DFT results

When CoIrAl2 (No. 225) (lattice parameters set to LiIrAl2 values) is calculated with GGA-PBE, the electronic density of states near the Fermi level (within about 0.2 eV) is 0.414 states/eV per atom, the average Fermi velocity is 3.938 10⁵ m/s, the electron spin polarization in an energy window around EF is 48.10 %, the maximum spin magnetic moment on a single atom is 0.312 Bohr magnetons, the polarization-averaged intraband plasma energy is 4.253 eV and the (ρλ)_avg over directions is 16.30 10⁻¹⁶ Ω m². When Ti4CdAlC2 (P-6m2) is calculated with GGA-PBEsol, the lattice parameter a is 3.050 angstrom, the lattice parameter c is 14.00 angstrom, the crystallographic density Dx is 5.225 g/cm^3, the ⟨dNN⟩ is 2.306 angstrom, the shortest Cd–neighbor distance in the first coordination shell is 3.033 angstrom and the maximum distance from Cd to its first-shell neighbors is 3.050 angstrom. In the lab, unstrained NaMgAs (P4/nmm) shows a volume of 23.18 Å³/atom (diffraction). We ran revPBE on NaMgAs (P4/nmm) (+1.5% uniaxial strain along [001]) and found that its average volume per atom is 24.6 A^3/atom. We ran GGA-PBEsol on Li3Co2NiO6 (No. 12) (under biaxial strain of +0.8% in the (001) plane) and found that its average volume per atom is 8.1 A^3/atom. We ran r²SCAN on cubic double perovskite Ba2YBiO6 (external pressure of 2.5 GPa) and found that its theoretical E_gap is 2.98 eV. When MgCdSnGeO6 (No. 146) (-1% [1-100] uniaxial strain) is calculated with HSE06@PBE, the theoretical E_gap is 3.21 eV. When ZnGaAlO4 (No. 74) (under biaxial strain of +1% in the (001) plane) is calculated with GGA-PBEsol, the me* is 0.28 m0. We ran GGA-PBE on MgSiO3 (magnesium metasilicate) (No. 12) (under biaxial strain of +1.5% in the (001) plane) and found that its direction-averaged hole mass mh (harmonic mean) is 2.734 m0. In the lab, unstrained CuBr (F-43m) shows a highest zone-centre phonon of 138 cm⁻¹ (single crystal, 80 K, Raman). When γ-copper(I) bromide (under biaxial strain of +2% in the (111) plane) is calculated with PET-MAD-S 1.6 (machine-learned potential) (remark: without LO-TO splitting), the ω_max(Γ) is 129 cm-1. We ran GGA-PBE on a sheet of ZrS2 (-1% biaxial strain in its plane) and found that its softest optical mode frequency at q = 0 (negative if unstable) is 148.2 cm-1. We ran optB88-vdW on zinc-blende indium bismuthide (under biaxial strain of -1.6% in the (110) plane) and found that its theoretical E_gap is 0.00 eV. Experiment gives unstrained CdTe (F-43m) a band gap of 1.44 eV (298 K). We ran GW (G0W0@PBE) on CdTe (cadmium telluride) (under biaxial strain of +3% in the (111) plane) and found that its theoretical direct gap Eg,dir is 1.089 eV. When YAl3B2N6 (No. 156) is calculated with GGA-PBEsol, the me* is 1.49 m0. When Ti5Al2C3 (No. 166) is calculated with GGA-PBEsol, the theoretical E_gap is 0.00 eV. When Ga3AlS6 (No. 8) is calculated with GGA-PBE, the average volume per atom is 19.6 A^3/atom. We ran r²SCAN on Cd3Hg2S3Se2 (No. 160) (-1.5% biaxial (0001) strain at constant perpendicular cell length) and found that its E_strain is 4.911 meV/atom and its mean in-plane stress σ∥ (positive = tensile) is -2.008 GPa. In the lab, unstrained TiO2 (P42/mnm) shows a volume of 10.41 Å³/atom (diffraction). We ran PET-MAD-S 1.6+D3(BJ) (machine-learned potential) on TiO2 (titanium dioxide) (No. 152) (+0.5% [11-20] uniaxial strain) and found that its average volume per atom is 19.6 A^3/atom. When NaAgBrI (R3m) is calculated with PBE+D3(BJ), the formation enthalpy is -1.09 eV/atom. When W2C (P-31m) (+2.4% biaxial strain in the (10-10) plane) is calculated with GGA-PBEsol, the average volume per atom is 12.7 A^3/atom. When CsAg2In2As3 (No. 115) (under biaxial strain of +0.75% in the (001) plane) is calculated with SevenNet-0 (machine-learned potential), the softest optical mode frequency at q = 0 (negative if unstable) is 11.43 cm-1. We ran DFT-LDA on Sc2Ni2N3Br3 (No. 187) (remark: doubtful: it includes the strain energy of another functional's geometry) and found that its formation enthalpy is -0.59 eV/atom. When CuPt-ordered Ga2AsSb (No. 160) is calculated with GGA-PBE, the formation enthalpy is -0.22 eV/atom. We ran rev-vdW-DF2 on WMoTe4 (P-3m1) (-0.75% biaxial strain in the (0001) plane) and found that its lattice parameter a is 3.508 angstrom, its lattice parameter c is 28.28 angstrom, its crystallographic density Dx is 8.706 g/cm^3, its ⟨dNN⟩ is 2.729 angstrom, its shortest Te–neighbor distance in the first coordination shell is 2.727 angstrom and its maximum distance from Te to its first-shell neighbors is 2.733 angstrom. We ran GGA-PBE on HfZrGe2O8 (I-4) (-1% uniaxial strain along [110]) and found that its lattice parameter c is 10.67 angstrom, its crystallographic density Dx is 7.079 g/cm^3, its ⟨dNN⟩ is 1.848 angstrom, its shortest Zr–neighbor distance in the first coordination shell is 2.135 angstrom, its maximum distance from Zr to its first-shell neighbors is 2.295 angstrom and its mean transverse strain ε_trans is 0.332 %.